DFT-HSE06 predicts that V₂MoGe₆ (vanadium molybdenum germanide) [#21] has a theoretical bandgap energy of 0.0 eV.

HSEsol predicts that a (010)-oriented surface of Ba₂SrAg intermetallic [#62] (16.6 Å film) has a work function Φ of 2.3 eV.

DFT-PBEsol gives a substitutional tellurium impurity at the germanium site (Te_Ge) in rutile GeO₂ (6.25% Te) a theoretical widest band gap in the vicinity of the Fermi level of 0.846 eV and a theoretical gap between the highest occupied and lowest unoccupied levels of 0.846 eV. Measurements on undoped GeO2 (rutile, P42/mnm) find a band gap of 4.68 eV (10 K, optical absorption).

DFT-HSE06 predicts that a neutral sulfur monovacancy (V_S) (site 2 of 5) in Cd₄Zn₂S₅Te [#156] (36-atom cell) has a theoretical widest band gap in the vicinity of the Fermi level of 1.211 eV and a theoretical gap between the highest occupied and lowest unoccupied levels of 1.211 eV.

DFT-r2SCAN predicts that a V₄InC₂As(112̄0) slab [#187] (4.5 Å film) has a density of states within about 0.2 eV of the Fermi energy of 0.531 states/eV per atom.

r2SCAN+rVV10 gives the (010) surface of IrAl3 [Cmcm] (9.5 Å film) a density of states within about 0.2 eV of the Fermi energy of 0.406 states/eV per atom.

DFT-PBEsol predicts that Ir₅Pt intermetallic [#65] has a density of states within about 0.2 eV of the Fermi energy of 0.996 states/eV per atom.

DFT-r2SCAN predicts that ordered HgS₀.₂₅Te₀.₇₅ [#115] has a unit-cell parameter a of 4.575 Å and a unit-cell edge length c of 12.66 Å.

DFT-PBEsol gives Ta2VSi2 [P4/mbm] a min. optical phonon freq. at Γ (imag. as negative) of 80.55 cm^-1.

vdW-DF predicts that a substitutional manganese impurity at the magnesium site (Mn_Mg) in Mg₄LaZn₈ intermetallic [#12] (1 in 8) has a density of states within about 0.4 eV of the Fermi energy of 0.368 states/eV per atom, a spin polarization ratio near the Fermi energy of -16.39 %, a total magnetic moment per cell of 3.625 Bohr magnetons and a largest atomic spin magnetic moment of 3.631 Bohr magnetons.

PET-MAD-S 1.6 (machine-learned potential) gives a neutral S vacancy (next to 1 Pb and 5 Sn) in PbSn4S5 [I4] (30-atom cell, from the pure elements) an E_f of 1.8 eV.

OFR2 predicts that a neutral N-on-C antisite (site 1 of 2) in Zr5C4N [Immm] (30-atom cell, from the pure elements) (remark: doubtful: it includes the strain energy of another functional's geometry) has an E_f of -2.0 eV.

LMBJ gives a substitutional magnesium impurity at the germanium site (Mg_Ge) in pyrite-type GeN₂ (25% Mg) (remark: doubtful) a total magnetic moment per cell of 2 Bohr magnetons.

SOGGA11 predicts that a neutral arsenic monovacancy (V_As) (site 1 of 3) in In₂Al₃As₃Sb₂ [#44] (50-atom cell, from the pure elements) has an E_f of 1.6 eV.

DFT-r2SCAN predicts that an ordered Cd₀.₅Zn₀.₅S(110) slab [#31] (10.2 Å film) has a valence band maximum below the vacuum level of 6.2 eV.

DFT-PBEsol gives TaCr2 [Fd-3m] a density of states within about 0.4 eV of the Fermi energy of 1.051 states/eV per atom.